DFT results

hybrid DFT (HSE06) run on AuIn2 intermetallic (Fm-3m) finished: B0 = 62 GPa
DFT (r2SCAN) run on HoMnO3 (P63cm) finished: B0 = 174 GPa
LAK run on sodium bromate (P2_13) finished: B0 = 39 GPa; vs expt.: bulk modulus = 30.8 GPa (298 K, adiabatic)
r2SCAN+rVV10 run on diopside (calcium magnesium disilicate) (C2/c) finished: B0 = 121 GPa; vs expt.: bulk modulus = 114 GPa (298 K, adiabatic)
revPBE+D3 run on perovskite potassium trifluoronickelate finished: B0 = 72 GPa; vs expt.: bulk modulus = 85.1 GPa (adiabatic)
r2SCAN+rVV10, Reuss's bound at 300 K run on rock-salt calcium monoselenide finished: B0 = 51 GPa; vs expt.: bulk modulus = 51 GPa (equation of state)
HSE06+D3 run on indium orthovanadate (Cmcm) finished: B0 = 92 GPa; vs expt.: bulk modulus = 69 GPa (powder, synchrotron X-ray diffraction in a diamond-anvil cell)
PBE+D3 run on beta-lithium metagallate finished: B0 = 92 GPa
DFT (r2SCAN) run on rhombohedral perovskite praseodymium orthoaluminate finished: B0 = 205 GPa
optB86b-vdW run on barringerite (diiron phosphide) finished: B0 = 223 GPa; vs expt.: bulk modulus = 165 GPa (powder)
AM05 run on manganese(II) metasilicate clinopyroxene finished: B0 = 60 GPa; vs expt.: bulk modulus = 102 GPa (clinopyroxene P21/c)
DFT (LDA) run on γ-tritin tetranitride finished: B0 = 189 GPa; vs expt.: bulk modulus = 149 GPa (γ, spinel, equation of state)
rVV10 run on alpha-aluminum(III) oxide finished: B0 = 229 GPa; vs expt.: bulk modulus = 253 GPa (trigonal)
r2SCAN+rVV10 run on PbFeO4B (Pnma) finished: B0 = 76 GPa
PBE0 run on plumbous fluoride (Fm-3m) finished: B0 = 72 GPa; vs expt.: bulk modulus = 61.1 GPa (cubic, 300 K)
B3LYP run on Ti5Si3 (P63/mcm) finished: B0 = 143 GPa; vs expt.: bulk modulus = 140 GPa (single crystal, Hill average of elastic constants measured by resonance)
vdW-DF3-opt2 run on orthorhombic ZnSb (Pbca) finished: B0 = 51 GPa; vs expt.: bulk modulus = 54.75 GPa (single crystal, 300 K, Hill average of ultrasonic elastic constants)
rev-vdW-DF2 run on hafnium nickel stannide half-Heusler finished: B0 = 133 GPa
B3LYP run on Re2P (rhenium phosphide) (Pnma) finished: B0 = 291 GPa; vs expt.: bulk modulus = 304 GPa (powder)
DFT-PBE run on orthorhombic calcium metagermanate perovskite finished: B0 = 166 GPa; vs expt.: bulk modulus = 194.6 GPa (ultrasonic interferometry with synchrotron X-rays)
r2SCAN0 run on zircon (ZrSiO4) finished: B0 = 241 GPa; vs expt.: bulk modulus = 227.98 GPa (zircon, single crystal, 298 K, adiabatic, Hill average from single-crystal elastic constants, ultrasonic pulse)
r2SCANh run on barium zinc fluoride (Cmc2_1) finished: B0 = 63 GPa
MS2 run on Li2GeO3 (Cmc21) finished: B0 = 78 GPa
PBE+D3 run on zinc-blende mercury(II) selenide finished: B0 = 48 GPa; vs expt.: bulk modulus = 51.6 GPa (zinc blende, high-pressure elastic constant measurement)